chalcopyrite CuInS2 (I-42d): theory against experiment

Electron mass
- calculated, r2SCAN: 0.099 m_e
- expt.: 0.16 m_e

Volume
- calculated, CHGNet 0.3.0 (machine-learned potential): 21.71 Å³/atom
- calculated, PBE: 21.85 Å³/atom
- calculated, r2SCAN: 21.21 Å³/atom
- calculated, HSE03: 21.64 Å³/atom
- calculated, PET-OMat-S+D3(BJ) (machine-learned potential): 20.9 Å³/atom
- calculated, SevenNet-l3i5+D3(BJ) (machine-learned potential): 20.89 Å³/atom
- calculated, PBEsol: 20.78 Å³/atom
- calculated, LDA: 20.11 Å³/atom
- calculated, PBE0: 21.5 Å³/atom
- calculated, HSE06: 21.54 Å³/atom
- calculated, PW91: 21.81 Å³/atom
- calculated, HSEsol: 20.78 Å³/atom
- calculated, revPBE: 22.44 Å³/atom
- calculated, PET-OMAD-S+D3(BJ) (machine-learned potential): 20.14 Å³/atom
- expt.: 21.20 Å³/atom (diffraction)
- expt.: 21.22 Å³/atom (diffraction)
- expt.: 21.04 Å³/atom (diffraction)

Debye temperature
- calculated, LDA: 291 K
- calculated, HSE06+D3: 284 K
- calculated, HSE06: 289 K
- calculated, BLYP: 278 K
- calculated, PBE: 279 K
- calculated, r²SCAN+D3: 283 K
- calculated, PBE0: 290 K
- calculated, vdW-DF3-opt2: 271 K
- calculated, SCAN: 290 K
- calculated, MS2: 275 K
- calculated, PBE+D3: 274 K
- calculated, r2SCAN: 289 K
- calculated, r²SCANh: 291 K
- calculated, PET-OMAD-S (machine-learned potential): 261.9 K
- expt.: 273 K (calorimetric, low-temperature heat capacity)

Bulk modulus
- calculated, r2SCAN: 74 GPa
- calculated, PET-OMat-S (machine-learned potential): 64.48 GPa
- calculated, HSE06: 68 GPa
- calculated, PET-OMAD-S (machine-learned potential): 72.51 GPa
- calculated, PBEsol: 75.76 GPa
- calculated, r²SCAN+rVV10: 77 GPa
- calculated, LDA: 82.18 GPa
- expt.: 71.1 GPa (chalcopyrite)
- expt.: 75 GPa